Calculated properties

Crystal; Space group; System; Method; Remark; Result; expt.
hexagonal BaPtSn; P-6m2, No. 187; -; DFT-PBEsol; -; "density of electronic states g(E) within roughly 0.2 eV on either side of the Fermi level 0.820 states/eV per atom; average Fermi velocity 4.238 10⁵ m/s"; -
trigonal Se; P3121; -; SevenNet-l3i5 (machine-learned potential); doubtful: it relaxed to a cell whose proportions differ from the given one's by over 8%; atomic volume 34.8 Å³/atom; volume 26.10 Å³/atom (diffraction)
Fe7Co; Im-3m; -; DFT-PBE; -; "lattice parameter a 5.700 Å; volumetric mass density 8.067 g/cm³; average distance from each atom to its closest neighbor 2.468 Å"; -
orthorhombic ZrTi3O8; C222, No. 21; under uniaxial strain of +0.5% in the [010] direction; r2SCAN+rVV10; doubtful; hole eff. mass (directional harmonic avg.) 2.420 m_e; -